According to HSEsol, a (110) surface slab of TiO$_2$ (around 12 Å in thickness) has an electron affinity of 4.1 eV.
At the HSE06 hybrid DFT level, a (110) surface slab of PtSnTe$_4$ (~11 Å thick ({100} of the parent cubic lattice)) shows a computed band gap of 0.4 eV.
At the DFT (PBE) level, Cd$_\text{Tl}$ in InTlLi$_5$ (R3m) (1/4 substitution) shows a substitution energy of 0.2 eV.
At the r2SCAN meta-GGA level, the (11-20) surface of Cd4ZnTe5 (R3m) (6.8 Å film) shows an ionization potential of 5.5 eV.
According to r²SCAN+D3(BJ), F$_\text{i}^{×}$ in Mo$_2$SSe$_2$Te (P3m1) (24-atom supercell, referenced to the pure elements) has a formation energy of -0.3 eV.
At the PET-MAD-S 1.6+D3(BJ) (machine-learned potential) level, NbTaLi$_2$O$_6$ (R3) shows an energy of mixing from LiNbO3 and LiTaO3 in the R3c structure of 1.925 meV/atom.
At the DFT (PBEsol) level, Sn$_\text{Al}$ (next to 9 Al and 3 Mo) in Al$_{10}$MoNb (R$\bar{3}$) (1/40 substitution) shows a density of states within about 0.4 eV of the Fermi level of 0.234 states/eV per atom.
According to DFT (PBEsol), Sn$_2$CGe (Pmn2$_1$) has a volume of 21 Å³/atom.
According to DFT (PBEsol), a (11$\bar{2}$0) slab of CdGeN$_2$ (P3m1) (film thickness 8.2 Å) has a surface energy of 0.7 J/m2.
At the r2SCAN meta-GGA level, P$_\text{S}$ (site 2 of 3) in a sheet of Mo$_2$S$_3$Se (P doping level: 8.33%) shows a net spin moment of the cell of 1 μB and a largest spin moment on one atom of 0.158 μB.
At the optB88-vdW level, a (111) surface slab of CoSi$_2$ (around 9 Å in thickness) shows a computed band gap of 0.0 eV.
At the DFT (PBEsol) level, Hf$_\text{Zr}$ in Al$_3$Zr (C2/m) (1/8 substitution) shows a density of states within about 0.4 eV of the Fermi level of 0.263 states/eV per atom.
According to DFT (PBEsol), GaIn$_3$P$_4$ (Amm2) (at a (001) biaxial strain of -0.75%) has a lattice constant a of 4.048 Å, a lattice constant b of 8.100 Å and a lattice constant c of 11.64 Å.
At the DFT-LDA level, Ge shows a volume of 22 Å³/atom. In the lab, Ge (Fd-3m) shows a volume of 22.63 Å³/atom (diffraction).
According to PBEsol+D3, a (11$\bar{2}$0) slab of Zn$_3$MgS$_2$Se$_2$ (P3m1) (film thickness 6.0 Å) (remark: doubtful: it includes the strain energy of another functional's geometry) has a surface energy of 0.7 J/m2.
According to DFT (PBE), TiZrO$_4$ (Pc) has a volume of 11 Å³/atom.
According to HSE06@PBE, chalcopyrite ZnGeP$_2$ (I$\bar{4}$2d) has a computed band gap of 1.9 eV. Experiment gives it a band gap of 2.0 eV (single crystal, absorption edge and electroreflectance).
At the SCAN level, Sb$_\text{Cd}$ in CdCsBr$_3$ (P6$_3$/mmc) (1/6 substitution) (remark: doubtful: it includes the strain energy of another functional's geometry) shows a substitution energy of 3.1 eV.
At the PBE+D3(BJ) level, a (110) slab of SiO$_2$ (I$\bar{4}$) (film thickness 6.3 Å) (remark: doubtful: it includes the strain energy of another functional's geometry) shows a surface energy of 1.6 J/m2. Experimentally, SiO2 (amorphous) has a mean surface energy of 0.26 J/m² (296 K, total surface energy (enthalpy), heat of solution).
At the MACE-MPA-0 (machine-learned potential) level, Rb$_\text{i}^{×}$ in Mg$_2$RbAsSe (I$\bar{4}$m2) ((001) biaxial strain ε = -1% (indexed on the ordered crystal's axes), 25 atoms per cell, elemental reference states) shows a formation energy of -0.1 eV.
According to TPSS, a (100) slab of Al$_3$Ga$_2$As$_5$ (Imm2) (film thickness 8.1 Å) (remark: doubtful: the k-points may have missed a band edge, or a crossing of bands) has an electron affinity of 4.0 eV.
At the r2SCAN meta-GGA level, the (11-20) surface of MgS2 (R-3m) (21.9 Å film) shows a surface energy of 0.7 J/m2.
At the r2SCAN meta-GGA level, V$_\text{N}^{×}$ (next to 4 Ga) in AlGa$_2$N$_3$ (P6$_3$mc) (48-atom supercell, referenced to the pure elements) (remark: doubtful: it includes the strain energy of another functional's geometry) shows a formation energy of 4.1 eV.
According to DFT (PBE), a (001) slab of Fe (Fd$\bar{3}$m) (film thickness 6.1 Å) has a mean distance to the nearest neighbour of 2.373 Å, a distance between the film's outermost nuclei of 4.997 Å and a shortest distance between two atoms of 2.184 Å.
At the DFT-LDA level, VCu$_3$SeS$_3$ (R3m) shows a computed band gap of 0.9 eV.
At the DFT (PBE) level, Sr substituting for La in LaPd2Sb2 (P4/nmm) (1 in 6) shows a density of states within about 0.4 eV of the Fermi level of 0.391 states/eV per atom.
According to DFT (PBE), Zn$_2$ZrHf (P4mm) has a formation energy of -0.2 eV/atom.
At the rSCAN level, a (110) slab of zinc-blende MgSe (film thickness 6.3 Å) shows an ionization potential of 6.2 eV.
According to revPBE+D3(BJ), a (11$\bar{2}$0) slab of In$_2$PSb (P3m1) (film thickness 6.7 Å) has an ionization potential of 4.8 eV.
According to DFT (PBEsol), As$_\text{Si}$ in 3R-CaSi$_2$ (R$\bar{3}$m) (1/32 substitution) has a substitution energy of -0.2 eV.
According to DFT (PBE), NiAl (R-3m) has a resistivity times mean free path, ρλ (along c) of 7.434 10⁻¹⁶ Ω m².
At the DFT (PBEsol) level, ZrMoIr2Si2 (Pmc21) shows a formation energy of -0.9 eV/atom.